First-principles data

| crystal | symmetry | system | theory | remark | result | measured |
|---|---|---|---|---|---|---|
| rhombohedral Ag3Pd3O8 | #166 | - | r2SCAN | - | largest atom-resolved magnetic moment 0.12 μ_B; magnetic polarization J 0.07 T; Fermi-level spin polarization magnitude 100 %; ferromagnetic stabilization energy relative to the lowest competing magnetic order 24 meV per magnetic atom | - |
| cubic trisodium trithioarsenite (Na3AsS3) | #198 | - | r2SCAN | - | mean atomic volume 22.2 Å³ per atom | volume = 22.45 Å³/atom (diffraction) |
| orthorhombic Na2IrAs | #63 | - | r2SCAN | - | mean atomic volume 20.9 Å³ per atom | - |
| trigonal disodium tetrafluoroberyllate (Na2BeF4) | #164 | - | PBE | - | crystallographic density D_x 2.48 g/cc; energy above the convex hull of competing phases 54 meV per atom; cohesive energy E_c 4.46 eV per atom | Na2BeF4 (Pnma): density = 2.47 g/cm³ |
| MnFe3Ir3Pd | C2/m | - | r2SCAN | - | magnetic moment 0.00 μ_B/atom | - |
| tetragonal CsPaTe3 | #140 | - | r2SCAN+rVV10 | - | magnetic moment 0.00 μ_B/atom | - |
| Y2Pt3Ge5 | Ibam | - | r2SCAN | - | magnetic moment 0.00 μ_B/atom | - |
| monoclinic RbCr2F6 | #12 | - | r2SCAN+U | the magnetic order is undecided | magnetic moment 0.44 μ_B/atom | - |
| cubic beryllium monoxide (BeO) | #223 | - | r2SCAN | - | formation energy -2.86 eV per atom | BeO (P63mc): formation enthalpy = -609.4 kJ/mol (298 K, Kubaschewski thermochemical tables) |
| BaFeN2 | Cmce | - | r2SCAN | - | calculated lowest direct bandgap 0.61 eV; calculated E_g^SOC 0.46 eV | - |
| monoclinic RbCrCl3 | #15 | temperature: 800 | PET-OMat, by heating in classical dynamics | - | transition temperature T_tr for the first symmetry change of the mean structure (uMLIP molecular dynamics) 375 K | - |
| monoclinic vanadium diphosphide (VP2) | #12 | - | r2SCAN | - | crystallographic density D_x 4.59 g/cc; energy above the convex hull of competing phases -4 meV per atom; cohesive energy E_c 4.47 eV per atom; DOS at the Fermi level 0.11 per eV per atom | density = 4.557 g/cm³ (X-ray) |
| triclinic lutetium hafnate (Lu2Hf2O7) | #1 | - | the Bethe-Salpeter equation (on r2SCAN's bands) | - | BSE binding energy of the lowest singlet exciton 0.524 eV; offset above S_1 of the lowest singlet exciton that is not optically dark 0.000 meV | - |
| hexagonal diamond (carbon) | - | - | r2SCAN+D3 | - | crystallographic density D_x 3.55 g/cc; energy above the convex hull of competing phases 124 meV per atom | C (fcc): density = 3.515 g/cm³ |
| trigonal BaTiWO6 | #150 | - | r2SCAN | - | crystallographic density D_x 5.77 g/cc; cohesive energy E_c 6.52 eV per atom | - |
| orthorhombic La3AlO6 | #36 | - | HSE06 | - | calculated lowest direct bandgap 5.89 eV; crystallographic density D_x 5.79 g/cc; energy above the convex hull of competing phases 20 meV per atom | - |
| HfSnO4 | P-4m2 | - | HSE06 | - | formation energy -2.54 eV per atom | - |
| Cu4FeS5 | Imm2 | - | PBE | - | magnetic moment 0.00 μ_B/atom | - |
| monoclinic K2BiAuO4 | #12 | - | r2SCAN | - | elastic shear modulus 20 GPa; modulus of elasticity 53 GPa | - |
| lutetium cobalt oxide perovskite | #62 | - | r2SCAN | - | crystallographic density D_x 9.44 g/cc; cohesive energy E_c 6.10 eV per atom | - |
| Na5LiSb2 | P4/nmm | - | r2SCAN+rVV10 | - | compression modulus 26 GPa | - |
| pyrochlore lutetium dititanate | - | - | HSE06 | - | formation energy -3.45 eV per atom | - |
| tetragonal Li2Mn3CuP3 | #129 | - | r2SCAN | - | crystallographic density D_x 3.94 g/cc; energy above the convex hull of competing phases 10 meV per atom; cohesive energy E_c 3.62 eV per atom; DOS at the Fermi level 0.02 per eV per atom | - |
| monoclinic Pb3(CO3)2F2 | #5 | - | r2SCAN+rVV10 | - | crystallographic density D_x 7.41 g/cc; cohesive energy E_c 5.13 eV per atom | - |